formula & symmetry & system & theory & remark & result & expt. \\
\hline
trigonal BaScPd2Ga2 & P-3m1 & - & DFT (r2SCAN) & - & density ρ 6.674 g/cm³; mean nearest-neighbour (NN) spacing 2.799 Å; a 4.468 Å; cell length c 7.692 Å; average distance from the Sc site to its 12 nearest neighbors 2.918 Å & - \\
trigonal MgO & P3m1 & - & DFT (PBEsol) & without LO-TO splitting & highest phonon wavenumber at q = 0 (without LO–TO splitting) 660 cm^-1 & MgO (rocksalt, Fm-3m): highest zone-centre phonon 396.5 cm⁻¹ (single crystal, 295 K, infrared reflectance) \\
tetragonal AgIn4AlSe8 & P-42m & - & DFT (r2SCAN) & without LO-TO splitting & highest phonon wavenumber at q = 0 (without LO–TO splitting) 359 cm^-1 & - \\
2H-WS2 & P63/mmc & under biaxial strain of +2% in the (0001) plane & r²SCAN+D3(BJ) & - & average volume per atom 18.6 Å3/atom & unstrained WS2 (P63/mmc): volume 17.68 Å³/atom (diffraction) \\
Cd7S2Se2Te3 & C2/m & - & hybrid DFT (HSE06) & - & calculated electronic band gap 0.00 eV & - \\
tetragonal SrYIn4 & I-4m2 & - & hybrid DFT (HSE06) & - & average DOS within approximately ±0.2 eV of the Fermi level 0.489 states/eV per atom & - \\
trigonal NaHf2N3 & P-3m1 & - & hybrid DFT (HSE06) & - & calculated direct band gap 3.812 eV & - \\
KInO2 & P63/mmc & +2% biaxial strain in the (11-20) plane & DFT (PBEsol) & - & calculated direct band gap 2.121 eV & - \\